Calculated properties

| crystal | symmetry | system | theory | remark | result | experimental value |
|---|---|---|---|---|---|---|
| Zr4CdGa | I422 | -2% uniaxial strain along [110] | HSEsol+SOC | - | electronic DOS in a window of about ±0.2 eV centered on the Fermi energy 0.742 states/eV per atom; elastic strain energy 3.587 meV per atom; uniaxial stress (+ tensile, − compressive) -2.199 GPa | - |
| Y₃AgZn₂ | P-3m1 | - | SOGGA | - | ΔH_f -0.3 eV atom⁻¹ | - |
| GaBiS₂ | P2/c | - | DFT (LDA) | - | average volume per atom 22 Å³ per atom | - |
| ZrNi2Sb | P63/mmc | - | DFT (LDA) | - | average volume per atom 15 Å³ per atom | - |
| InAl₂P₂Sb | Imm2 | - | SCAN+rVV10 | - | ΔH_f -0.4 eV atom⁻¹ | - |
| PbSn₄Te₅ | R-3m | - | HISS | - | average volume per atom 32 Å³ per atom | - |
| TaNi2 | I4/mmm | - | DFT-r2SCAN | - | average volume per atom 13 Å³ per atom | volume = 13.11 Å³/atom (diffraction) |
| LiBeP | F-43m | - | DFT-r2SCAN | - | electron effective mass m* 0.30 m_e | - |
| SiWCN | P3m1 | - | OFR2 | - | average volume per atom 11 Å³ per atom | - |
| half-Heusler TiIrAs | - | at 4 GPa | DFT-HSE06 | - | lowest Γ-point phonon frequency excluding acoustic modes (imaginary reported as negative) 219.8 cm^-1 | - |
| HfPtCuZn | F-43m | on the lattice of TaPtCuZn | GAM | - | electronic DOS in a window of about ±0.2 eV centered on the Fermi energy 0.557 states/eV per atom; average electron speed at the Fermi level 4.542 10⁵ m/s | - |
| Au₂HgGeS₂Se₂ | C2 | - | r2SCAN0 | - | average volume per atom 27 Å³ per atom | - |
| TiPd5P | P4/mmm | - | DFT-PBEsol | - | average volume per atom 15 Å³ per atom | - |
| Ca2SSe | P4/mmm | - | MS2 | - | average volume per atom 24 Å³ per atom | - |
| AlB2-type ScZn₂ | - | - | DFT-PBEsol | - | Debye temperature (elastic) 404.0 K | - |
| VRhZn | P4/nmm | - | vdW-DF3-opt2 | without LO-TO splitting | highest phonon wavenumber at q = 0 (without LO–TO splitting) 329 cm^-1 | - |
| β-zirconium molybdate | - | -0.75% uniaxial strain along [001] | DFT-PBEsol | - | average volume per atom 13 Å³ per atom | unstrained ZrMo2O8 (C2/c): volume = 13.00 Å³/atom (diffraction) |
| Ag₂ZnF₄ | I-4 | - | DFT-PBEsol | - | average volume per atom 20 Å³ per atom | - |
| RbZnCdBO₃Cl₂ | R3 | - | vdW-DF3-opt1 | - | enthalpy of mixing ΔH_mix from the R32 end members RbZn₂BO₃Cl₂ and RbCd₂BO₃Cl₂ -1.200 meV per atom | - |
| TiMo₂Mn | F-43m | - | DFT-HSE06 | - | calculated energy band gap 0.0 eV | - |
| Al₃BN₄ | P-43m | at 6 GPa | DFT-PBEsol | - | static dielectric constant 10 | - |
| Sc4In3N7 | R3m | -1.5% uniaxial strain along [0001] | DFT-r2SCAN | - | calculated direct gap E_g,dir 1.816 eV | - |
| CdHgMg₄S₆ | P3m1 | - | DFT-HSE06 | - | average volume per atom 24 Å³ per atom | - |
| Ca₃ZnO₄ | Cmmm | -2.4% uniaxial strain along [001], other dimensions held | DFT-HSE06 | - | calculated energy band gap 4.8 eV | - |
| GaAl₂PSb₂ | P3m1 | - | DFT-PBEsol | - | bulk elastic modulus 58 GPa | - |
| Ta₂AlB | P6₃/mmc | - | DFT-r2SCAN | - | calculated density 11.05 g/cm^3; nearest-neighbor distance averaged over all atoms 2.381 Å; unit-cell parameter a 3.161 Å; unit cell dimension c 13.88 Å; mean bond length between the Al site and its 12 nearest neighbours 3.013 Å | - |
| ScAu₄In | Cmmm | on the lattice of YAu4In | BLYP | - | electronic DOS in a window of about ±0.2 eV centered on the Fermi energy 0.393 states/eV per atom | - |
| AgZnIn | F-43m | - | DFT-PBEsol | - | Debye temperature (elastic) 134.8 K | - |
| AuAlSe₂ | I-42d | - | GW (G0W0 from HSE06) | - | calculated direct gap E_g,dir 1.384 eV | - |
| SnHg2TeSSe | P21 | at 1 GPa | DFT-PBEsol | - | lowest Γ-point phonon frequency excluding acoustic modes (imaginary reported as negative) 16.43 cm^-1 | - |
| TiSn₂ | I4/mcm | - | DFT-HSE06 | without LO-TO splitting | highest phonon wavenumber at q = 0 (without LO–TO splitting) 293 cm^-1 | - |
| LaAu2Cd2 | Fmmm | - | MACE-MPA-0 (machine-learned potential) | - | ω_max(Γ) of the simulation cell 153.3 cm^-1 | - |